DFT results

α′-Ag<sub>3</sub>In [Pm-3m, cubic]
functional: DFT-PBEsol
volume: 17.7 Å^3/atom
observed: volume 17.79 Å³/atom (diffraction)